Calculated properties

We ran PBE on alpha-quartz-type CO2 (remark: doubtful: it includes the strain energy of another functional's geometry) and found that its E_form is -0.70 eV/atom.

When ZnTiIr2 in Fm-3m (-2.4% biaxial strain in the (111) plane) is calculated with PET-OMAD-S (machine-learned potential), the elastic strain energy is 25.03 meV atom⁻¹ and the mean in-plane stress σ∥ (positive = tensile) is -12.53 GPa.

When ordered Cd0.5Zn0.5S in P3m1 ((0001) plane strained biaxially by +1%) is calculated with Stillinger-Weber (force field), the elastic strain energy is 2.127 meV atom⁻¹ and the mean in-plane stress σ∥ (positive = tensile) is 1.517 GPa.

We ran PET-OMat-S (machine-learned potential) on CdSnPAs in R3m (under uniaxial strain of -2.4% in the [0001] direction) and found that its volume per atom is 28.0 Å³ per atom.

We ran PBE on ordered Sn0.75Si0.25O2 in C2/m and found that its calculated density is 6.250 g/cm³, its mean nearest-neighbour (NN) spacing is 1.921 Å, its cell parameter a is 9.242 Å, its unit cell dimension b is 6.224 Å, its c lattice constant is 4.731 Å and its β angle of the conventional unit cell is 90.07 degrees.

We ran PBE on HfMoTiN3 in P3m1 and found that its volume per atom is 10.6 Å³ per atom.

When α-Ta5Si3 in I4/mcm (+0.5% biaxial strain in the (001) plane) is calculated with SevenNet-l3i5 (machine-learned potential), the volume per atom is 16.1 Å³ per atom. Experiment gives unstrained Ta5Si3 (I4/mcm) a volume of 15.44 Å³/atom (diffraction).

We ran PBE+D3 on an ultrathin sheet of In4Ga2Se5S (in-plane εxx = εyy = -0.75%) and found that its CBM effective mass is 0.20 m0.